Calculated properties

## iridium monosilicide (IrSi) (space group P213, cubic)
r²SCAN results
remark: without LO-TO splitting
highest zone-center phonon frequency: 350 cm⁻¹

## InAlPSb (space group R3m, rhombohedral), -1% axial strain in the [11-20] direction
GGA-PBE results
remark: without LO-TO splitting
highest zone-center phonon frequency: 398 cm⁻¹

## LiInO2 (space group I41/amd), at 20 GPa
GGA-PBEsol results
remark: without LO-TO splitting
highest zone-center phonon frequency: 622 cm⁻¹

## Cu3PAs (space group Cmme, orthorhombic)
PET-MAD-S 1.6 (machine-learned potential) results
remark: without LO-TO splitting
highest zone-center phonon frequency: 369 cm⁻¹

## CaCoCO2 (space group P4/mmm, tetragonal)
CHGNet 0.3.0 (machine-learned potential) results
remark: without LO-TO splitting
highest zone-center phonon frequency: 282 cm⁻¹

## Zr2HfO6 (space group P-3m1, trigonal), at 5 gigapascals
MACE-MPA-0 (machine-learned potential) results
remark: without LO-TO splitting
highest zone-center phonon frequency: 644 cm⁻¹

## Al4P2AsSb (space group R3m, rhombohedral)
MACE-MPA-0 (machine-learned potential) results
remark: without LO-TO splitting
highest zone-center phonon frequency: 440 cm⁻¹

## MoSSe (space group P63mc, hexagonal), -0.8% axial strain in the [1-100] direction
PBE+D3(BJ) results
remark: without LO-TO splitting
highest zone-center phonon frequency: 439 cm⁻¹
experimental value: MoSSe (P3m1): highest zone-centre phonon = 442 cm⁻¹ (film, 1 layer, 10 K, Raman)

## Th3Ge2 (space group P4/mbm, tetragonal), (001)-plane biaxial strain: -0.75%
PET-OMat-S (machine-learned potential) results
remark: without LO-TO splitting
highest zone-center phonon frequency: 180 cm⁻¹

## CuAuTe2 (space group R-3m, rhombohedral)
GGA-PBEsol results
remark: without LO-TO splitting
highest zone-center phonon frequency: 146 cm⁻¹

## VTiSi2 (space group Cmmm, orthorhombic)
PET-MAD-S 1.6 (machine-learned potential) results
remark: without LO-TO splitting
highest zone-center phonon frequency: 378 cm⁻¹

## RuFeS4 (space group P2/m, monoclinic)
LDA results
remark: without LO-TO splitting
highest zone-center phonon frequency: 492 cm⁻¹